{"compound": "cubic perovskite ZrBaO₃", "system": "pressure: 4 GPa", "method": "PBE", "volume per atom [Å³ per atom]": 15, "measured": "ZrBaO3 (Pm-3m) at ambient pressure: volume 14.73 Å³/atom (diffraction)"}